Simulation summary

formula; space group; system; observed; method; result
ordered Sn0.25Si0.75; P-4m2; -; -; r²SCAN+rVV10; "elongation of the Wulff shape 1; flatness of the Wulff polyhedron 1.05; Wulff area fraction of the main facet family 42 %; Wulff-shape surface energy Σγ_hkl A_hkl/ΣA_hkl 1.24 J m-2; E_f of a 5 nm nanoparticle 0.346 eV/atom; Wulff shape sphericity Ψ 0.97"
Ca4Ir6O19; I23; -; -; r²SCAN; bulk elastic modulus 92 GPa
RbBiS2; R-3m; -; band gap 1.36 eV (300 K, thermal gap); HSE06 with spin-orbit coupling; computed energy band gap 1.50 eV
(021) D0a TaNi3 surface; -; NM calculation; -; r²SCAN; E_surf 2.69 J m-2
Cu64N; Fm-3m; no spin; -; r²SCAN; formation energy 0.03 eV/atom
half-Heusler TiRhSb; -; neutral Ti vacancy defect, μ_Ti at the Ti-rich limit; -; r²SCAN; energy of formation 4.05 eV
NbSbO5; C2/c; -; -; HSE06; computed energy band gap 3.83 eV
Zn3BeO4; I-42m; -; -; r²SCAN+rVV10; surface energy of the most stable (001) termination 2.083 J m-2
K2Zn3Se4; Ibam; -; K2Zn3Se4 (P2/c): band gap 3.0 eV (powder, diffuse reflectance); HSE06; computed energy band gap 3.02 eV
LaSn2; Cmcm; -; -; r²SCAN+rVV10; bulk elastic modulus 53 GPa
Zr2Ge3; Fmmm; -; -; r²SCAN; atomic volume 18.7 A^3/atom
AgC2N3; P3_121; -; -; DD-r²SCANH with spin-orbit coupling; lowest direct band-to-band transition energy minus band gap in DD-r2SCANH 0.13 eV